compound  symmetry  functional  remark  top zone-centre optical mode [cm^-1]  expt.
silver cyanide (AgCN)  R3m  r2SCAN  without LO-TO splitting  2218  highest zone-centre phonon 2164 cm⁻¹ (powder, infrared spectroscopy)